{"formula": "Fe3Ge", "sg": "Fm-3m", "case": "+2.4% uniaxial strain along [111], other dimensions held", "xc": "r2SCAN+rVV10", "net magnetization [μB per atom]": 1.81, "measured": "unstrained Fe3Ge (Fm-3m): saturation moment per atom = 1.323 μB (saturation magnetisation)"}